DFT results

Dy₄GaSbS₉ (Aea2); rVV10; volume 22.4 Å³/atom [expt.: volume 21.73 Å³/atom (293 K, diffraction)]
Cs₂HgSn₃S₈ (P2₁2₁2₁); AM05 (remark: it relaxed far from the starting structure); volume 34.2 Å³/atom [expt.: volume 30.25 Å³/atom (293 K, diffraction)]
K₂CrO₄ (Pnma); SCAN; volume 16.2 Å³/atom [expt.: volume 16.84 Å³/atom (diffraction)]
RbPb2Br5 (I4/mcm); PBE+D3; volume 32.1 Å³/atom [expt.: volume 32.05 Å³/atom (diffraction)]
PrNi5 (P6/mmm); r2SCAN meta-GGA; volume 13.9 Å³/atom [expt.: volume 14.17 Å³/atom (diffraction)]
BeAl6O10 (P21/c); DFT (PBE); volume 8.9 Å³/atom
Bi2O2Se (I4/mmm); optB88-vdW; volume 19.0 Å³/atom [expt.: volume 18.49 Å³/atom (diffraction)]
L12 YPt₃; r2SCAN meta-GGA; volume 17.2 Å³/atom [expt.: volume 16.93 Å³/atom (diffraction)]
hexagonal Sc3In (P63/mmc); revTPSS; volume 22.6 Å³/atom [expt.: volume 23.13 Å³/atom (diffraction)]
Pd₂ZrGa (Fm-3m); DFT (PBE); volume 16.8 Å³/atom
B2 CoAl; DFT (PBEsol); volume 11.2 Å³/atom
monoclinic GeP (C2/m); PBE+D3; volume 19.7 Å³/atom [expt.: volume 20.75 Å³/atom (90 K, diffraction)]